Calculated properties

Within HSE06, matlockite-type calcium hydride chloride is found to have a theoretical band gap of 5.03 eV.
Experiment gives PbWO4 (I41/a) a volume of 14.91 Å³/atom (1 K, diffraction). Within r2SCANh, PbWO4 (lead(II) tungstate) in Cmc2_1, no. 36 is found to have a volume of 13.8 Å³ per atom.
PrZn2 in P6/mmm, no. 191 was studied in PBE (remark: 4f moments left out), where its net magnetic moment equals 0.00 μB per atom.
Within r2SCAN+rVV10, Na2CoCl4 (sodium tetrachlorocobaltate(II)) in Pnma, no. 62 is found to have a theoretical band gap of 2.14 eV.